Formula; Space group; System; Method; Remark; Result; experiment
Pb3C2Ge; No. 156; (11-20) facet, 8.0 Å thick film; PBE; -; specific surface energy 0.47 J/m2; -
MgZnO2; No. 12; (100) facet, 19.3 Å thick film; MACE-MPA-0 (machine-learned potential); -; specific surface energy 0.70 J/m2; -
LuNbO4; No. 4; -; PBE; -; heat of formation -3.07 eV atom⁻¹; -
HfVO4; No. 4; (001) facet, 9.9 Å thick film; PBEsol; -; specific surface energy 2.45 J/m2; -
Ru2PSb; No. 31; (100) facet, 6.3 Å thick film; r2SCAN; -; workfunction 4.90 eV; -
Mo2GaC MAX phase; P63/mmc; neutral Mo-on-Ga antisite, 32-atom cell; r2SCAN; -; "average nearest-neighbor outward relaxation at the defect site 0.008 Å; largest displacement magnitude among host-lattice atoms 0.041 Å"; -
TaAs; No. 109; (100) facet, 3.5 Å thick film; PBE; -; ionization potential (IP) 4.90 eV; -
NiPd3Ge2Si2; No. 6; -; PET-OMat-S (machine-learned potential); -; compression modulus 135 GPa; -
TiVO4; Cmmm; (100) surface, 6.4 Å film; LDA; doubtful; "mean density of states in a window of roughly ±0.2 eV centred on EF 0.305 states/eV per atom; spin polarisation near the Fermi level 37.68 %"; -
GaB3As3Sb; Pmm2; Sn substituting for B (site 2 of 3), 1 in 12; revTPSS; doubtful: it includes the strain energy of another functional's geometry; substitutional energy 1.20 eV; -
LiZn; -; (111)-oriented slab, ~11 Å thick, outermost Li replaced by Au; LDA; -; workfunction 4.71 eV; -
wurtzite ZnS; -; (11-20) facet, 11.3 Å thick film; PBEsol; -; EA 3.57 eV; ZnS (zincblende, F-43m): electron affinity = 3.9 eV
TiSn2SSe5; Cm; sheet, 1 layer; LDA; -; mean density of states in a window of roughly ±0.2 eV centred on EF 0.244 states/eV per atom; -
NbSe2; No. 194; nanosheet, 3-layer; LDA; -; mean density of states in a window of roughly ±0.2 eV centred on EF 0.904 states/eV per atom; -
NiAg3; -; (111)-oriented slab, ~9 Å thick, outermost Ag replaced by Pt; PBEsol; -; magnetic moment 0.19 μB/atom; -
RhMnS4; No. 14; (010) facet, 8.2 Å thick film; PBEsol; doubtful; mean density of states in a window of roughly ±0.2 eV centred on EF 0.482 states/eV per atom; -
Ta2CSe; No. 187; -; PBE; -; "C13 123.3 GPa; C33 472.5 GPa; C44 158.5 GPa; Voigt-Reuss-Hill Poisson ratio ν_VRH 0.235; longitudinal sound speed in the polycrystalline material 5.584 km s⁻¹; shear sound speed (polycrystalline) 3.286 km s⁻¹"; -
HfGeO4; Cmmm; -; r2SCAN; -; wavenumber of the lowest-lying optical phonon at the Brillouin zone centre (negative if imaginary) 137.9 cm^-1; -
Ni2GeSi; P21; -; r2SCAN; -; volume per atom 12.0 A^3/atom; -
Al4P2AsSb; R3m; (11-20) surface, 8.0 Å film; PBE+D3(BJ); -; calculated minimum direct band gap 1.196 eV; -
defect chalcopyrite ZnGa2Te4; -; -; r2SCAN; -; heat of formation -0.47 eV atom⁻¹; -
W2Ni3Si; No. 194; (10-10) facet, 12.3 Å thick film; PBE; -; specific surface energy 2.86 J/m2; -
B2 ZnAu; No. 221; V_{Zn} (q = 0) center, gold-rich, 32 atoms/cell; PBEsol; -; formation enthalpy 0.27 eV; -
alpha-ZrNI; No. 59; nanosheet, 1 ML; CHGNet 0.3.0+D3(BJ) (machine-learned potential); -; cleavage energy 0.29 J/m2; -
moganite (SiO2); No. 15; (001) facet, 13.7 Å thick film; LDA; -; ionization potential (IP) 7.07 eV; SiO2 (amorphous): ionisation energy = 9.4 eV
Sn2S3Te; P3m1; neutral S vacancy (site 1 of 3), 24-atom cell; PBE+D3(BJ); -; "average nearest-neighbor outward relaxation at the defect site 0.025 Å; largest displacement magnitude among host-lattice atoms 0.653 Å"; -
Al2SeS; P-6m2; P substituting for S, 1 in 8; PBE+D3(BJ); -; maximum site-projected spin moment 0.153 Bohr magnetons; -
Ge4S2SeTe; No. 6; nanosheet, 1 ML; GLLB-SC; -; hole conductivity effective mass (directional harmonic mean) 0.381 mₑ; -
Li2ZnCdP2; No. 115; Sn_{P} center, 25% Sn-doped; PBE; -; "a 4.284 Å; c 6.193 Å; average bond length at the dopant site (8 nearest neighbors) 2.754 Å; relative variation of the volume per atom 8.308 %"; -
GaAl3N4; No. 21; biaxial ε∥ = -2.4% in (110) ∥ {100}_cubic; HSEsol; -; "calculated maximum gap around the Fermi energy 4.261 eV; calculated E_gap (HOMO-LUMO) 4.261 eV"; GaAl3N4 (alloy, P63mc): band gap = 5.2 eV (film, doped, 295 K, photoluminescence)
MgHgSe2; P3m1; (11-20) surface, 6.4 Å film; PBE+D3; -; EA 3.94 eV; -
gray antimony (Sb); -; (0001) facet, 14.7 Å thick film; PET-MAD-S 1.6 (machine-learned potential); -; specific surface energy 0.19 J/m2; -